Simulation summary

Formula, Symmetry, System, Theory, Result, observed
AgAsSe2, R-3m, at 0.5 GPa, r2SCAN meta-GGA, unit cell dimension a 3.885 Å; cell length c 19.54 Å; mass per unit volume 6.646 g/cc; average nearest-neighbor distance ⟨dNN⟩ 2.748 Å; shortest As–neighbor distance in the first coordination shell 2.723 Å; first-shell As bond distance (max.) 2.723 Å, "AgAsSe2 (R-3m) at ambient pressure: a = 3.915, c = 20.376 Å (diffraction)"
YAuH4, Cmmm, at p = 4.5 GPa, PBE+D3(BJ), unit cell dimension a 4.579 Å; unit cell dimension b 6.160 Å; cell length c 4.226 Å; mass per unit volume 8.078 g/cc; average nearest-neighbor distance ⟨dNN⟩ 1.702 Å, -
ordered GeS0.25Se0.75, Pm, -, rev-vdW-DF2, unit cell dimension a 4.371 Å; unit cell dimension b 3.840 Å; cell length c 10.88 Å; mass per unit volume 5.087 g/cc; average nearest-neighbor distance ⟨dNN⟩ 2.543 Å; conventional unit-cell parameter β 90.36 °, -
BaSrHfSnO6, Pmmm, -, r2SCAN meta-GGA, unit cell dimension a 4.134 Å; unit cell dimension b 5.811 Å; cell length c 5.825 Å; mass per unit volume 7.335 g/cc; average nearest-neighbor distance ⟨dNN⟩ 2.224 Å, -
InScYN3, Cm, -, r2SCAN meta-GGA, unit cell dimension a 17.19 Å; unit cell dimension b 3.328 Å; cell length c 5.770 Å; mass per unit volume 6.197 g/cc; average nearest-neighbor distance ⟨dNN⟩ 2.291 Å; conventional unit-cell parameter β 109.3 °, -
ordered MgGe0.5Si0.5O3, Cc, biaxially strained by -1.2% in the (010) plane, DFT (PBEsol), unit cell dimension a 9.400 Å; unit cell dimension b 8.999 Å; cell length c 5.026 Å; mass per unit volume 3.917 g/cc; average nearest-neighbor distance ⟨dNN⟩ 1.748 Å; shortest Mg–neighbor distance in the first coordination shell 1.990 Å, -
SnGeSeTe, -, "sheet, +2% uniaxial strain along a shortest lattice vector", rev-vdW-DF2, unit cell dimension a 4.281 Å; unit cell dimension b 4.522 Å; average nearest-neighbor distance ⟨dNN⟩ 2.730 Å; thickness between the outermost atoms 8.705 Å; shortest Ge–neighbor distance in the first coordination shell 2.543 Å; first-shell Ge bond distance (max.) 2.843 Å, -
In4S, P-42_1c, -, DFT (PBEsol), unit cell dimension a 6.126 Å; mass per unit volume 6.693 g/cc; average nearest-neighbor distance ⟨dNN⟩ 2.873 Å, -
GaB5N4P2, Cm, at p = 0.5 GPa, PBE+D3(BJ), unit cell dimension a 14.66 Å; unit cell dimension b 2.805 Å; cell length c 8.881 Å; mass per unit volume 2.768 g/cc; average nearest-neighbor distance ⟨dNN⟩ 1.571 Å; shortest Ga–neighbor distance in the first coordination shell 1.818 Å, -
ordered InBr0.25Cl0.25I0.5, Cm, -, DFT (PBEsol), unit cell dimension a 15.29 Å; unit cell dimension b 4.541 Å; cell length c 9.148 Å; mass per unit volume 5.363 g/cc; average nearest-neighbor distance ⟨dNN⟩ 3.062 Å; conventional unit-cell parameter β 126.1 °, -
cubic AlCs3F6, Fm-3m, uniaxial strain ε = -1% along [111], DFT (PBEsol), unit cell dimension a 9.216 Å; mass per unit volume 4.581 g/cc; average nearest-neighbor distance ⟨dNN⟩ 2.205 Å; shortest Cs–neighbor distance in the first coordination shell 2.782 Å; first-shell Cs bond distance (max.) 3.310 Å; strain averaged over the two transverse directions 0.442 %, unstrained AlCs3F6 (Fm-3m): a = 9.323 Å (diffraction)
ThCr2B6, Immm, -3% uniaxial strain along [001], r2SCAN meta-GGA, unit cell dimension a 3.119 Å; unit cell dimension b 6.611 Å; cell length c 8.091 Å; mass per unit volume 7.980 g/cc; average nearest-neighbor distance ⟨dNN⟩ 1.929 Å; shortest Th–neighbor distance in the first coordination shell 2.831 Å, "ThCr2B6 (Immm): a = 3.158, b = 6.591, c = 8.364 Å (X-ray diffraction, on the paper's own axes)"
MgO, R-3m, biaxially strained by +0.5% in the (0001) plane, DFT (PBEsol), unit cell dimension a 2.979 Å; cell length c 59.23 Å; mass per unit volume 3.527 g/cc; average nearest-neighbor distance ⟨dNN⟩ 2.111 Å; shortest O–neighbor distance in the first coordination shell 2.104 Å; first-shell O bond distance (max.) 2.153 Å, "unstrained MgO (magnesia, Fm-3m): density = 3.58 g/cm³"
AgLiP2S6, C2, biaxially strained by -0.5% in the (010) plane, DFT (PBEsol), unit cell dimension a 11.03 Å; unit cell dimension b 6.862 Å; cell length c 6.573 Å; mass per unit volume 3.048 g/cc; average nearest-neighbor distance ⟨dNN⟩ 2.145 Å; shortest Ag–neighbor distance in the first coordination shell 2.583 Å, -
GeSi5C6, P3m1, +3% uniaxial strain along [11-20], DFT (PBEsol), unit cell dimension a 3.110 Å; cell length c 15.20 Å; mass per unit volume 3.654 g/cc; average nearest-neighbor distance ⟨dNN⟩ 1.894 Å; shortest C–neighbor distance in the first coordination shell 1.886 Å; first-shell C bond distance (max.) 1.986 Å, -
Hf5ZrCN5, P3m1, at 8 GPa, DFT (PBE), unit cell dimension a 3.205 Å; cell length c 15.67 Å; mass per unit volume 12.69 g/cc; average nearest-neighbor distance ⟨dNN⟩ 2.256 Å; average Zr-site bond length (6 nearest neighbors) 2.281 Å, -